## A15 Nb3Au
LAK results
longitudinal sound speed cl: 5.03 km/s
transverse acoustic velocity: 2.58 km/s
characteristic Debye temperature Θ: 320 K
lab value: Debye temperature = 253 K (by calorimetry)

## spinel cadmium selenochromite (#227), with r2SCAN cell and atomic positions
HSE06 results
remark: on the structure from r²SCAN, of the electrons alone, at long wavelengths
RI: 2.96
refractive index anisotropy (Δn): 0.000
lab value: refractive index = 3.02 (spinel, 298 K)